First-principles data

When Al3MoHf2 in No. 166 is calculated with optB88-vdW, the density of states N(E) averaged over approximately E_F ± 0.2 eV is 0.676 states/eV per atom. We ran WC on ScNiGe in P-62m (remark: doubtful: it includes the strain energy of another functional's geometry) and found that its formation energy is -0.83 eV atom⁻¹. We ran WC+SOC on PtRhIrTi in No. 47 (under uniaxial strain of -1.5% in the [100] direction) and found that its density of states N(E) averaged over approximately E_F ± 0.2 eV is 0.505 states/eV per atom and its mean carrier speed at the Fermi energy is 5.098 10⁵ m/s. When hydrogen bromide phase III (pressure: 1.5 GPa) is calculated with evGW0@r2SCAN, the calculated energy band gap is 7.95 eV. When RuIrW2 in No. 123 is calculated with HSEsol, the calculated energy band gap is 0.00 eV. We ran DFT-r2SCAN on full-Heusler Fe2MnSi (under uniaxial strain of +1.5% in the [001] direction) and found that its magnetic moment is 0.75 μB/atom. In the lab, unstrained Fe2MnSi (Fm-3m) shows a saturation moment per atom of 0.575 μB (saturation magnetization). We ran DFT-r2SCAN on VNbN2 in No. 25 ((1,1) superlattice) and found that its density of states N(E) averaged over approximately E_F ± 0.4 eV is 0.156 states/eV per atom. When Pb3SnSe3Te in No. 160 is calculated with DFT-r2SCAN, the min. optical phonon freq. at Γ (imag. as negative) is 36.47 cm-1. When Ti8In in I4/mmm is calculated with DFT-HSE06, the density of states N(E) averaged over approximately E_F ± 0.2 eV is 0.557 states/eV per atom. We ran EAM (force field) on Ni5Ta in No. 216 ([111] axis strained by +2.4%, remaining dimensions unchanged) and found that its ΔE vs. the undeformed cell is 5.228 meV/atom and its axial stress under uniaxial loading (tensile positive) is 5.782 GPa. When ordered Hf0.5Ti0.5VGe in No. 107 is calculated with PBEsol+DMFT, the largest paramagnetic-state d-shell local moment at long times is 0.203 Bohr magnetons, the instantaneous d-shell moment (maximum over sites) is 1.857 Bohr magnetons and the m*/m_band is 1.231. When SrCaAuP in F-43m is calculated with DFT-HSE06, the formation energy is -0.90 eV atom⁻¹. We ran PBEsol+U on VMgO2 in No. 12 ([100] axis strained by +2%, remaining dimensions unchanged) and found that its magnetic moment is 0.00 μB/atom. We ran PBE0 on delafossite copper indium oxide in No. 166 (shear strain of +3.6% between the [0001] and [1-100] directions) and found that its calculated energy band gap is 2.46 eV. We ran PET-OMat-S (machine-learned potential) on Co2Mo in No. 71 and found that its formation energy is 0.05 eV atom⁻¹. When MgCaBaTe3 in No. 63 is calculated with DD-PBE0, the calculated direct gap E_g,dir is 2.606 eV.